Computed values

With spin-polarised G0W0@HSE06 (with PBEsol+U's spin-orbit coupling added), we obtain for orthorhombic CaVO₃ [Pnma, No. 62] a CBM spin splitting (G0W0+SOC, HSE06 starting point) of 0.00 eV, a fundamental gap from one-shot GW on top of HSE06 including spin–orbit effects of 1.70 eV and an energy of the lowest unoccupied d state above the CBM (G0W0 on HSE06, with SOC) of 0.00 eV. Calculations on a (100) slab of calcium iron oxide CaFeO₃ [Pnma, No. 62] with r2SCAN yield a specific surface energy of 1.03 J/m^2. With HSE06, we obtain for RaBiO2Br [Cmcm] a calculated E_g^dir of 4.12 eV. Calculations on cotunnite-type SrH₂ [Pnma, No. 62] with r2SCAN yield a magnetic moment of 0.00 μB/atom. Calculations on LaPdBi [F-43m] with r²SCANh yield a calculated E_g^dir of 1.04 eV, a density ρ of 9.13 g/cm³ and an energy above the lowest-energy combination of other phases of -119 meV/atom. Calculations on the erbium cobalt germanide Er₃Co₂Ge₄ [C2/m, No. 12] with r²SCAN+DMFT at 600 K with a fixed double counting, paramagnetic (remark: 4f levels left out; 4f moments left out) yield a DMFT-calculated electronic gap of the paramagnet of 0.0 eV, a ratio of the DMFT effective mass to the band mass of 1.25, an instantaneous local moment from dynamical mean-field theory of 1.419 μ_B and a long-time local moment from DMFT of 0.24 μ_B. Calculations on zinc-blende MnS with r²SCAN+rVV10 yield a modulus of rigidity of 17 GPa and a Young's modulus (Y) of 47 GPa. With derived from diffusion Monte Carlo on cohesion (with LDA's fixed nodes) and from the RPA on formation and cohesion (on r²SCAN's orbitals), we obtain for the barium calcium phosphide BaCa₂P₂ [P3̄m1, No. 164] a RPA underestimate of E_coh of 0.23 eV/atom. With vdW-DF-cx, we obtain for SiAs4Te7 [P-3m1] a density ρ of 6.32 g/cm³ and an energy above the lowest-energy combination of other phases of 33 meV/atom. Calculations on Ca₄O(PO₄)₂ [P2₁, No. 4] with derived from r²SCAN and from diffusion Monte Carlo on cohesion (with LDA's fixed nodes) yield a DMC cohesive energy density of 0.436 eV/Å³. With HSE06, we obtain for BaFe2(SeO3)4 [P2/c] a largest local moment of 4.06 μ_B, a saturation magnetization of 0.00 T and an energy of the lowest non-ferromagnetic order relative to the ferromagnetic state of -11 meV per magnetic atom. Calculations on the yttrium iridium germanide YIrGe [Pnma, No. 62] with r2SCAN yield a heat of formation of -1.02 eV/atom. With r2SCAN, we obtain for Ti₃CS [Cmcm, No. 63] a density ρ of 4.83 g/cm³, an energy above the lowest-energy combination of other phases of -5 meV/atom, a crystal binding energy relative to isolated atoms of 6.09 eV/atom and a N(E_F) of 0.43 per eV per atom. Calculations on the (103) surface of ThMoC2 [Pnma] with r2SCAN yield a workfunction of 3.34 eV. Calculations on the copper manganese oxide Cu₂Mn₃O₈ [C2/m, No. 12] with r2SCAN yield a heat of formation of -1.61 eV/atom. With r2SCAN, we obtain for the strontium calcium fluoride Sr₂CaF₆ [I4/mmm, No. 139] a V/N of 15.2 Å³/atom. With r2SCAN, we obtain for Mg2Ge [P63/mmc] a V/N of 19.2 Å³/atom. In experiments on BaTi5O11 (P21/c), the density is 4.58 g/cm³ (monoclinic, calculated from X-ray cell). Calculations on the barium titanium oxide BaTi₅O₁₁ [P2₁/c, No. 14] with r²SCAN+U yield a density ρ of 4.53 g/cm³ and an energy above the lowest-energy combination of other phases of 1 meV/atom. With r2SCAN, we obtain for a (100) slab of PoO₂ [Fm3̄m, No. 225] (remark: perhaps lowered by a distortion) a specific surface energy of 0.67 J/m^2. Calculations on the aluminum zirconium nitride AlZrN₂ [R3̄m, No. 166] with r2SCAN yield a bulk modulus B_0 of 257 GPa. With r2SCAN, we obtain for L12 MnPt3 [Pm-3m] a calculated band gap of 0.00 eV. With the RPA on formation and cohesion (on r²SCAN's orbitals), we obtain for MoGa2 [Fddd] a random-phase-approximation (RPA) formation energy of -0.15 eV/atom and an atomisation energy per atom within the random phase approximation (RPA) of 4.08 eV/atom. With r2SCAN, we obtain for TiGeO4 [I41md] a V/N of 9.9 Å³/atom. With LAK, we obtain for Mg2ZnP2 [P3m1] a magnetic moment of 0.00 μB/atom. Calculations on BiInSeS2 [Pnma] with r2SCAN yield a modulus of rigidity of 14 GPa and a Young's modulus (Y) of 36 GPa. Calculations on CaGeTe₂ [P4/mmm, No. 123] with r²SCAN+rVV10 yield a density ρ of 5.20 g/cm³ and a crystal binding energy relative to isolated atoms of 3.74 eV/atom. With r2SCAN, we obtain for La₂Rh₂Sn intermetallic [C2/c, No. 15] a modulus of rigidity of 23 GPa and a Young's modulus (Y) of 64 GPa. Calculations on α-GaPO4 [P3121] with G0W0@r²SCAN yield an offset of the lowest direct bandgap above the fundamental bandgap in one-shot GW before excitonic corrections of 0.14 eV. Calculations on TbPtCdIn₄ intermetallic [P4/mmm, No. 123] with r2SCAN yield a V/N of 22.9 Å³/atom. With r²SCAN+U, we obtain for columbite FeNb₂O₆ a heat of formation of -2.72 eV/atom. With r2SCAN, we obtain for CsCaBi intermetallic [P4/nmm, No. 129] a V/N of 45.6 Å³/atom. Experiment gives K2NaGaAs2 (Ibam) a volume of 27.31 Å³/atom (diffraction). With r2SCAN, we obtain for the potassium sodium gallium arsenide K₂NaGaAs₂ [Ibam, No. 72] a V/N of 27.3 Å³/atom.